DFT results

GaB3N3As (P3m1); GGA-PBEsol; elastic Debye temperature: 757.4 K
Mg2TeCl2 (P-3m1); r2SCAN+D3(BJ); elastic Debye temperature: 267.4 K
CoPt3 (Pm-3m); GGA-PBEsol; elastic Debye temperature: 325.0 K
PtGe (P63/mmc); GGA-PBEsol; elastic Debye temperature: 250.1 K; vs measured: PtGe (orthorhombic MnP-type, Pnma): Debye temperature 274 K (ceramic, calorimetric, low-temperature specific heat fit below 6 K)